First-principles data

Compound & Space group & System & Theory & Remark & Cell volume per atom [Å3/atom] & expt. \\
\hline
Pb$_2$ZrTiO$_6$ (lead zirconate titanate 50/50) & P4mm, No. 99 & - & PBE+U & - & 14 & - \\
Pb$_4$TeSe$_3$ & Pm$\bar{3}$m, No. 221 & -3.6% uniaxial strain along [111] & GFN1-xTB (tight binding) & - & 27 & - \\
HgS & P3221 & - & PBE & - & 28 & volume 23.55 Å³/atom (diffraction) \\
VNbS$_4$ & Cmmm, No. 65 & +1% biaxial strain in the (001) plane & PBE & - & 19 & - \\
TaZrN$_2$ & P3m1, No. 156 & - & PBE & - & 14 & - \\
B$_3$NAs$_2$ & Imm2, No. 44 & - & GFN1-xTB (tight binding) & - & 11 & - \\
Ba2HfPbO6 & P4/mmm & +0.75% biaxial strain in the (001) plane & PET-OMAD-S (machine-learned potential) & - & 15 & - \\
L12 Pt$_3$Fe & - & - & PBEsol & not the ground state & 14 & volume 14.42 Å³/atom (diffraction) \\
Cd$_2$SSe & R3m, No. 160 & - & r2SCAN & - & 27 & - \\
Cd$_4$S$_3$Se & Pm, No. 6 & - & PBEsol & - & 26 & - \\
La$_2$LuAlO$_6$ & C2/m, No. 12 & +0.8% uniaxial strain along [001] & PBE+D3 & - & 13 & - \\
TiMoSi$_4$ & Amm2, No. 38 & - & PBE & - & 14 & - \\
Ta4Cr3Mn5 & P-6m2 & - & PBE & - & 13 & - \\
L21 LuCu$_2$In & - & - & PBEsol & - & 17 & volume 17.24 Å³/atom (diffraction) \\
Hf$_3$Ge$_3$N$_8$ & C2, No. 5 & - & PBE & - & 13 & - \\
CoSi2 & I4/mmm & at 4 GPa & SevenNet-l3i5 (machine-learned potential) & - & 11 & CoSi2 (Fm-3m) at ambient pressure: volume 12.87 Å³/atom (diffraction) \\
delta-Ni$_5$Ga$_3$ & - & +3% uniaxial strain along [100] & WC & - & 12 & unstrained Ni5Ga3 (Cmmm): volume 11.92 Å³/atom (diffraction) \\
CoZrP$_2$ & P4/nmm, No. 129 & - & r2SCAN & - & 14 & - \\
WS$_2$ (tungsten(IV) sulfide) & P6$_3$/mmc, No. 194 & -1% biaxial strain in the (0001) plane & PBE+D3(BJ) & - & 17 & unstrained WS2 (P63/mmc): volume 17.68 Å³/atom (diffraction) \\
HgZnS2 & P63mc & - & PET-MAD-S 1.6 (machine-learned potential) & - & 23 & - \\
w-boron nitride & P6$_3$mc, No. 186 & - & PBEsol & - & 6 & BN (F-43m): volume 5.91 Å³/atom (diffraction) \\
cinnabar-type mercury(II) telluride & - & +2.25% biaxial strain in the (0001) plane & PBEsol & - & 31 & unstrained HgTe (F-43m): volume 33.85 Å³/atom (diffraction) \\
Ge$_2$SbGaTe$_5$ & P3m1, No. 156 & - & vdW-DF-C09 & - & 28 & - \\
CuGaO$_2$ (copper(I) gallium oxide) & Cmc2$_1$, No. 36 & -1.5% biaxial strain in the (001) plane & rev-vdW-DF2 & - & 12 & unstrained CuGaO2 (R-3m): volume 11.32 Å³/atom (diffraction) \\
MgCd$_5$Te$_6$ & P3m1, No. 156 & - & PET-MAD-S 1.6 (machine-learned potential) & - & 35 & - \\
CaIrO3-type gallia & Cmcm, No. 63 & - & SevenNet-l3i5 (machine-learned potential) & - & 10 & Ga2O3 (C2/m): volume 10.44 Å³/atom (273 K, diffraction) \\
LuNbO$_4$ (lutetium orthoniobate) & P$\bar{4}$m2, No. 115 & at 10 GPa & PBE & - & 11 & - \\
Pt$_3$PdSi$_4$ & Pm, No. 6 & +2.4% biaxial strain in the (100) plane & PBEsol & - & 15 & - \\
HgZnSe$_2$ & R3m, No. 160 & +0.8% biaxial strain in the (11-20) plane & LDA & - & 25 & - \\
NaYAsBr & R3m, No. 160 & at 6 GPa & PET-OMAD-S (machine-learned potential) & - & 23 & - \\
CuAu-ordered Ga$_2$AsP & P$\bar{4}$m2, No. 115 & - & rSCAN & - & 22 & - \\
PbNdV$_2$O$_5$ & P4/mmm, No. 123 & - & PET-OMat-S (machine-learned potential) & - & 14 & - \\